HSE06 hybrid DFT run on TlBS₂ (space group R3̄m) finished: calculated E_g^dir = 2.61 eV
HSE06 hybrid DFT run on K₃P (space group P6₃/mmc) finished: calculated E_g^dir = 0.96 eV
HSE06 hybrid DFT run on BiNaGeTe₃ (space group P3m1) finished: calculated E_g^dir = 1.52 eV, calculated band gap with SOC = 0.38 eV
HSE06 hybrid DFT run on SnZn₂Se₄ (space group I4̄) finished: calculated E_g^dir = 1.76 eV, calculated band gap with SOC = 1.62 eV
HSE06 hybrid DFT run on HfSr₂O₄ (space group P4₂/ncm) finished: calculated E_g^dir = 5.49 eV, calculated band gap with SOC = 5.41 eV
HSE06 hybrid DFT run on CdCu₂SiS₄ (space group I4̄2m) finished: calculated E_g^dir = 2.30 eV, calculated band gap with SOC = 2.29 eV, volumetric mass density = 4.23 g/cm³, signed distance to the hull of all other phases (positive above) = -28 meV per atom; vs observed: CdCu2SiS4 (Pmn21): optical gap 2.52 eV (at an unstated temperature, by diffuse reflectance spectroscopy); CdCu2SiS4 (orthorhombic, Pmn21): band gap 2.45 eV, density 4.27 g/cm³ (X-ray density)
HSE06 hybrid DFT run on oldhamite (CaS) finished: calculated E_g^dir = 4.30 eV; vs observed: smallest direct gap 5.34 eV (NaCl structure, 2 K, at X)
r2SCAN meta-GGA run on chalcopyrite AlAgTe₂ finished: calculated E_g^dir = 1.69 eV, calculated band gap with SOC = 1.53 eV; vs observed: band gap 2.27 eV (chalcopyrite, direct), band gap 2.3 eV
HSE06+D3 run on ZnCu₂GeSe₄ (space group I4̄) finished: calculated E_g^dir = 1.30 eV, calculated band gap with SOC = 1.23 eV, volumetric mass density = 5.71 g/cm³, signed distance to the hull of all other phases (positive above) = -13 meV per atom; vs observed: band gap 1.38 eV (powder, diffuse reflectance); ZnCu2GeSe4 (tetragonal): density 5.54 g/cm³
HSE06 hybrid DFT run on SnRb₂As₂Se₆ (space group P3̄) finished: calculated E_g^dir = 1.50 eV, calculated band gap with SOC = 1.25 eV
HSE06 hybrid DFT run on Mo₂Ca₃O₇ (space group Cmc2₁) finished: calculated E_g^dir = 1.64 eV, calculated band gap with SOC = 1.52 eV
HSE06 hybrid DFT run on SnCdLi₂Te₄ (space group I4̄) finished: calculated E_g^dir = 1.96 eV, calculated band gap with SOC = 1.56 eV